PET-OMat-S (machine-learned potential) gives AsMn₂SbO₆ (space group R3m) (biaxially strained by +3% in the (0001) plane, cell otherwise fixed) a strain energy per atom of 15.84 meV per atom and an average in-plane stress (tensile positive) of 5.726 GPa.

MACE-MPA-0 (machine-learned potential) predicts that intermetallic CoCuSn₈ (space group C222) (remark: without LO-TO splitting) has a highest Γ-point phonon frequency of 176 cm^-1.

DFT-PBEsol predicts that Sc3BSn (space group Pm-3m) (+2% uniaxial strain along [111]) has a lattice parameter a of 4.618 Å, a theoretical density of 4.459 g/cc, an average nearest-neighbor distance of 2.495 Å, a minimum first-shell coordination distance d_min of B of 2.309 Å, a maximum first-shell bond length around boron of 2.309 Å and an average transverse strain of -0.417 %. Experimentally, unstrained Sc3BSn (antiperovskite, Pm-3m) has a = 4.571 Å.

PBE+D3 predicts that the mercury hydride Hg₂H (space group P-3m1) has a DOS within ~0.2 eV of E_F of 0.238 states/eV per atom and an average electron speed at the Fermi level of 10.75 10⁵ m/s.

EAM (force field) predicts that Ti2NiAl5 (space group P2) has a polycrystalline shear modulus in the Voigt-Reuss-Hill approximation of 32.93 GPa, an E_VRH of 85.30 GPa, a Poisson's ratio (Voigt–Reuss–Hill average) of 0.295, a v_L (polycrystal) of 5.544 km/s, a polycrystalline shear wave velocity of 2.990 km/s and an elastic-constant Debye temperature T_D of 391.9 K.

DFT-r2SCAN predicts that In₂Hf₂O₅Se₂ (space group I4/mmm) (at 4 gigapascals) has a cell volume per atom of 17 Å³/atom.

DFT-PBE gives rock-salt KF (ε_biax = +0.8% in the (001) plane) a calculated bandgap of 6.2 eV. In the lab, unstrained KF (rock-salt, Fm-3m) shows a band gap of 11.0 eV (approximate).

DFT-PBE predicts that the silver tantalum niobium oxide Ag₂TaNbO₆ (space group R3) (ε_biax = +1% in the (0001) plane) has a calculated lowest direct bandgap of 1.859 eV.

DFT-PBE predicts that the cadmium zinc sulfide Cd₂ZnS₃ (space group I-4m2) (biaxially strained by +3% in the (001) plane, cell otherwise fixed) has an average nearest-neighbor distance of 2.518 Å, a minimum first-shell coordination distance d_min of Cd of 2.594 Å and a maximum first-shell bond length around cadmium of 2.597 Å.

RPBE predicts that RbO₄I (space group F-43m) has a cell volume per atom of 28 Å³/atom. In the lab, RbO4I (I41/a) shows a volume of 19.04 Å³/atom (diffraction).

GW (G0W0@PBE) predicts that cubic perovskite CaSnO₃ (space group Pm-3m) has a calculated bandgap of 3.5 eV. In experiments on CaSnO3 (Pnma), the band gap is 4.4 eV (powder, diffuse reflectance).

DFT-PBEsol predicts that TiSiN₂O (space group Cc) (uniaxial strain ∥ [001]: +0.5%) has a maximum first-shell bond length around titanium of 1.928 Å and an average transverse strain of -0.146 %.

DFT-r2SCAN predicts that cubic WO₃ (ε_biax = +1% in the (001) plane) (remark: without LO-TO splitting) has a highest Γ-point phonon frequency of 584 cm^-1.

TPSS gives MgPb₂TeO₆ (space group Fm-3m) a m_e* of 0.47 m_e.

non-SCC DFTB (tight binding) gives SiO₂ (space group C2) (uniaxial strain ∥ [010]: -3%) a cell volume per atom of 16 Å³/atom. As measured, unstrained SiO2 (P3221) has a volume of 12.56 Å³/atom (diffraction).

DFT-PBE predicts that Li2TaNbO6 (space group P4mm) has a bulk modulus B_0 of 118 GPa.

PET-OMAD-S (machine-learned potential) gives the ruthenium cobalt nickel silicide RuCo₂NiSi₈ (space group Cm) (at 12 gigapascals) a cell volume per atom of 12 Å³/atom.

PW91+SOC predicts that SnSi3CGe3 (space group Amm2) (+2% uniaxial strain along [010], other dimensions held) has a DOS within ~0.2 eV of E_F of 0.249 states/eV per atom.

DFT-r2SCAN predicts that the scandium indium aluminum nitride ScIn₂AlN₄ (space group Cmmm) has a wavenumber of the lowest-lying optical phonon at the Brillouin zone centre (negative if imaginary) of 79.22 cm^-1.

r2SCAN0 gives double perovskite Ba₂ScSbO₆ a calculated bandgap of 6.2 eV. When it is measured, the band gap is 4.2 eV (powder, diffuse reflectance).

PET-MAD-S 1.6 (machine-learned potential) predicts that HfZrCN (space group P4/mmm) (at 4.5 GPa) has a wavenumber of the lowest-lying optical phonon at the Brillouin zone centre (negative if imaginary) of 168.7 cm^-1.

DFT-r2SCAN predicts that Sr₄As₂O (space group I4/mmm) has a wavenumber of the lowest-lying optical phonon at the Brillouin zone centre (negative if imaginary) of 53.82 cm^-1.

DFT-PBEsol gives TiO2-II (space group Pbcn) (-0.5% biaxial strain in the (001) plane) a cell volume per atom of 10 Å³/atom. When unstrained TiO2 (P42/mnm) is measured, the volume is 10.38 Å³/atom (diffraction).

DFT-PBE gives the hafnium titanium nickel silicide HfTiNi₂Si₄ (space group Pm) (uniaxial strain ∥ [100]: +1%) a DOS within ~0.2 eV of E_F of 0.570 states/eV per atom, a strain energy per atom of 0.666 meV per atom and a uniaxial stress (tension positive) of 1.779 GPa.